Simulation summary

CaPb2WO6 (space group C2/m) by PET-OMat-S (machine-learned potential) → cell volume per atom 15 Å³ per atom
KCaP (space group P4/nmm) by r2SCAN → cell volume per atom 31 Å³ per atom
SrRuO3 (space group Imma) by HSE06 → cell volume per atom 12 Å³ per atom; vs lab value: SrRuO3 (Pnma): volume = 12.08 Å³/atom (diffraction)
Sb4TeSe5 (space group Cm, no. 8) by BEEF-vdW → cell volume per atom 31 Å³ per atom
YVOSe2 (space group C2/m, no. 12), external pressure of 10 GPa by HISS → cell volume per atom 16 Å³ per atom
MgGeN2 (space group R-3m, no. 166) by r2SCAN → cell volume per atom 9 Å³ per atom
Er3InO (space group Pm-3m, no. 221) by r2SCAN → cell volume per atom 21 Å³ per atom
CaMn2P2 (space group P-3m1, no. 164), +0.75% [0001] uniaxial strain by HSE06 (remark: doubtful) → cell volume per atom 21 Å³ per atom
Sb4O2S2TeSe (space group Cm, no. 8) by rVV10 → cell volume per atom 25 Å³ per atom
Cs3Au2Cl (space group P4/mmm, no. 123) by rMS-RPBEl → cell volume per atom 45 Å³ per atom
CsIn4I5 (space group I4/m, no. 87) by r2SCAN → cell volume per atom 46 Å³ per atom
W3Cu (space group Pm-3n, no. 223) by LDA → cell volume per atom 14 Å³ per atom
Al3P2As (space group Imm2, no. 44), biaxially strained by +0.8% in the (001) plane by r2SCAN → cell volume per atom 21 Å³ per atom
Zn4SSeTe2 (space group Cm, no. 8) by PBEsol → cell volume per atom 24 Å³ per atom
HfCdGa2 (space group C2/m) by PET-OMat-S (machine-learned potential) → cell volume per atom 18 Å³ per atom
Au4AgIn (space group C2/m, no. 12), +0.8% [001] uniaxial strain by PET-OMAD-S (machine-learned potential) → cell volume per atom 18 Å³ per atom
Sr5MgS6 (space group C2/m, no. 12), -1.2% [010] uniaxial strain by PBEsol → cell volume per atom 25 Å³ per atom
Nb7Au (space group P4/mmm, no. 123), external pressure of 8 GPa by rev-vdW-DF2 → cell volume per atom 17 Å³ per atom
BaSrLaRuO6 (space group R3, no. 146) by MACE-MPA-0 (machine-learned potential) (remark: not the ground state) → cell volume per atom 16 Å³ per atom
HfTiMoCu (space group P4mm, no. 99) by HSE06 → cell volume per atom 17 Å³ per atom
ZnCd4SeTe4 (space group Imm2, no. 44) by r2SCAN → cell volume per atom 32 Å³ per atom
Ba4ZnO5 (space group I4, no. 79) by HSE06 → cell volume per atom 19 Å³ per atom
TiNi5P (space group P4/mmm, no. 123) by HSE06 → cell volume per atom 11 Å³ per atom
Al2Ir (space group Pmmm, no. 47) by r2SCAN-L → cell volume per atom 14 Å³ per atom